DFT results

1. ZrTi₆PtSi₈ in Pm, +2.25% uniaxial strain along [001]: PET-OMat-S (machine-learned potential) volume 15.5 Å³/atom
2. K₄SbVO₆ in P3: PBE (remark: doubtful) hole mass (harmonic mean over directions) 7.431 m_e
3. HgGaTe₂ in P6̄m2: r2SCAN+D3(BJ) density of states within about 0.2 eV of the Fermi level 0.130 states/eV per atom
4. alumotantite (aluminum tantalate): MACE-MPA-0 (machine-learned potential) volume 10.3 Å³/atom; vs observed: volume = 10.06 Å³/atom (diffraction)
5. Mg3Al2S6 in R3: SevenNet-l3i5 (machine-learned potential) shear modulus (Hill average) 18.54 GPa, Young's modulus (Hill average) 47.83 GPa, elastic constant C11 62.82 GPa, elastic constant C12 25.10 GPa, elastic constant C13 24.54 GPa, elastic constant C33 67.93 GPa
6. NaAgSe in P4/nmm, -0.75% biaxial strain in the (001) plane: PBE+D3(BJ) energy relative to the unstrained cell 0.568 meV/atom, mean in-plane stress, positive in tension -0.559 GPa
7. Cr₂Au in I4/mmm: r²SCAN (remark: doubtful) energy of formation 0.51 eV/atom
8. ThRu₂Sn₂ in I4/mmm: MS2 density of states within about 0.2 eV of the Fermi level 0.462 states/eV per atom
9. K₂SrH₂Br₂ in P4/mmm, on the lattice of K2CaH2Br2: r2SCAN+D3(BJ) mean electron mass 0.73 m_e
10. CuBiSCl₂ in Cmcm, -3% uniaxial strain along [010], other dimensions held: PBE mean distance to the nearest neighbour 2.555 Å, shortest distance from Bi to its first shell of neighbours 2.719 Å, longest distance from Bi to its first shell of neighbours 3.177 Å
11. RhCuAl₂ in Fm3̄m, +3.38% shear strain between [001] and [110]: AM05 density of states within about 0.2 eV of the Fermi level 0.351 states/eV per atom, mean Fermi velocity 8.459 10⁵ m/s, energy relative to the unstrained cell 4.916 meV/atom, shear stress 3.686 GPa
12. W₄S₃Se₄Te in P3m1, at 2 GPa: GFN1-xTB (tight binding) calculated smallest direct gap 1.383 eV